First-principles data

Calculations on Cd<sub>3</sub>Mg<sub>5</sub>S<sub>8</sub> [P222] with WC yield a formation energy per atom of -1.21 eV/atom.

Calculations on PtTiZr<sub>2</sub>Si<sub>4</sub> [Pm] (+2% biaxial strain in the (100) plane) with GGA-PBEsol yield a N(E) within ~0.2 eV of E<sub>F</sub> of 0.531 states/eV per atom.

Experiment gives Al3GaO6 (alloy, R-3c) a band gap of 7.88 eV (film, XPS energy-loss onset). With GGA-PBEsol, we obtain for Al<sub>3</sub>GaO<sub>6</sub> [Pm] a calculated band gap of 3.29 eV.

Calculations on Sn<sub>2</sub>CuAu [Pmma] with r²SCAN (remark: doubtful: it includes the strain energy of another functional's geometry) yield a formation energy per atom of -0.04 eV/atom.